DFT results

trigonal tantalum osmium carbide (Ta21Os8C18) (P-3, trigonal) by r2SCAN (remark: the magnetic order is undecided) → maximum atomic magnetic moment μ_max 0.16 μB, magnetic polarization J 0.01 T, abs(P(E_F)) 2 %, lowest energy among non-FM spin configurations, referenced to FM 0.0 meV per magnetic atom
Ba2Nb2O5 (P4/mmm) by r2SCAN → E_f -2.9 eV per atom
orthorhombic zirconium cobalt carbide (Zr3CoC3) (Pmmm, orthorhombic), (0 0 1) face by PBEsol → surface formation energy 2.2 J m⁻²
BaWCu2 (R-3m) by r2SCAN → theoretical density 7.95 g/cm3, ΔE vs. competing phases 592 meV/atom, atomization energy per atom 3.88 eV per atom, electronic DOS g(E_F) 0.50 per eV per atom
Mn4GaGe (P-6m2) by r2SCAN → maximum atomic magnetic moment μ_max 3.70 μB, magnetic polarization J 0.00 T, abs(P(E_F)) 0.00 %, lowest energy among non-FM spin configurations, referenced to FM -54 meV per magnetic atom
orthorhombic Ge4Te (Cmcm, orthorhombic), (0 1 0) face by r2SCAN+rVV10 → surface formation energy 0.2 J m⁻²
trigonal aluminum orthoarsenate (P3121, trigonal) by the RPA on formation and cohesion (on r2SCAN's orbitals) (remark: from grey As) → formation energy from exact exchange plus RPA correlation (EXX+RPA) -2.29 eV per atom; vs experiment: formation enthalpy -1431.1 kJ/mol (298.15 K)
hexagonal intermetallic YMn3Ga2 (P6/mmm, hexagonal) by r2SCAN → bulk modulus K 79 GPa
tetragonal iron monoxide (P42/mmc, tetragonal), (1 0 1) face by r2SCAN → vacuum work function 4.0 eV; vs experiment: FeO (NaCl type, Fm-3m): work function 3.85 eV
YScB2O6 (P-1) by HSE06 → theoretical E_g 6.5 eV
monoclinic Sr3PtN2S2 (Pm, monoclinic) by r2SCAN → theoretical density 4.72 g/cm3, ΔE vs. competing phases 76 meV/atom, atomization energy per atom 4.79 eV per atom, electronic DOS g(E_F) 0.12 per eV per atom
trigonal As9F (P3, trigonal) by r2SCAN+rVV10 → V/N 36 Å^3/atom
spinel FeV2O4 by r2SCAN+U+rVV10, by a search for non-collinear orders → net magnetic moment (non-collinear calculation) 1.82 μB per formula unit
orthorhombic titanium molybdenum nitride (TiMo2N4) (Pnnm, orthorhombic) by r2SCAN → bulk modulus K 269 GPa
Ga2Nb3S6 (R32) by r2SCAN+rVV10 → bulk modulus K 38 GPa
tetragonal intermetallic FeCoAl2 (P4/mmm, tetragonal), (1 1 0) face by r2SCAN → vacuum work function 4.8 eV
orthorhombic barium iron oxide (BaFe4O7) (Pmmn, orthorhombic) by r2SCAN → V/N 13 Å^3/atom; vs experiment: BaFe4O7 (P63/m): volume 13.27 Å³/atom (diffraction)
Ca3MoO5 (P1) by r2SCAN (remark: the magnetic order is undecided) → maximum atomic magnetic moment μ_max 1.09 μB, magnetic polarization J 0.20 T, lowest energy among non-FM spin configurations, referenced to FM 0.0 meV per magnetic atom
monoclinic lanthanum cobalt tin oxide (La2CoSnO6) (P21/c, monoclinic) by r2SCAN+U+rVV10 → magnetic moment per atom 0.0 Bohr magnetons per atom
tetragonal Cu4SiO6 (I-42d, tetragonal) by r2SCAN+U → max. AM spin splitting 0.78 eV, avg. altermagnetic splitting ΔE_avg 0.174 eV, energy gain of the most stable altermagnetic configuration over the lowest non-altermagnetic one -2.8 meV per magnetic atom
trigonal strontium titanium technetium oxide (Sr3Ti2TcO9) (P-3m1, trigonal) by r2SCAN+U → theoretical density 5.48 g/cm3, ΔE vs. competing phases 5 meV/atom
triclinic lanthanum nickel manganese oxide (La4NiMn3O12) (P-1, triclinic) by r2SCAN+U → bulk modulus K 165 GPa
orthorhombic rhodium palladium aluminum silicide (Rh2PdAlSi2) (Pnma, orthorhombic) by r2SCAN → E_f -0.8 eV per atom
monoclinic BaCuB2O5 (C2, monoclinic) by r2SCAN+U → E_f -2.5 eV per atom
hexagonal titanium manganese gallium carbide (TiMn2GaC2) (P63/mmc, hexagonal) by PBEsol → theoretical density 6.61 g/cm3, ΔE vs. competing phases -21 meV/atom, electronic DOS g(E_F) 0.48 per eV per atom
monoclinic lithium titanium vanadium nitride (Li2Ti2VN5) (Cc, monoclinic) by r2SCAN → E_f -1.3 eV per atom
monoclinic GeTeSe (P21/m, monoclinic) by r2SCAN+rVV10 → theoretical density 5.95 g/cm3, atomization energy per atom 3.13 eV per atom, electronic DOS g(E_F) 0.434 per eV per atom; vs experiment: GeTeSe (α): density 5.6 g/cm³
orthorhombic intermetallic YCoIn2 (Imma, orthorhombic) by r2SCAN+DMFT at 600 K with a fixed double counting, paramagnetic → paramagnetic DMFT band gap 0.0 eV, highest DMFT-calculated instantaneous local moment along the quantization axis 1.56 μB, DMFT long-time local moment along one axis in the paramagnetic state, maximum over sites 0.73 μB
trigonal Ge5C2F2 (P-3m1, trigonal) by r2SCAN+rVV10 → theoretical density 4.38 g/cm3, ΔE vs. competing phases 109 meV/atom, atomization energy per atom 4.80 eV per atom, electronic DOS g(E_F) 0.03 per eV per atom
MAX-phase Ti2GaN by r2SCAN+DMFT at 600 K with a fixed double counting → magnetic-ion contribution to the states at the poorer edge of the DMFT gap (0 if there is no gap or a wide band sets it) 0.00 %
trigonal iridium(IV) oxide (P-3m1, trigonal) by r2SCAN → E_f -0.6 eV per atom; vs experiment: IrO2 (TiO2 type, P42/mnm): formation enthalpy -57.7 kcal/mol (298 K)
tetragonal intermetallic MnGa (I41/amd, tetragonal) by r2SCAN → G-modulus 60 GPa, modulus of elasticity 153 GPa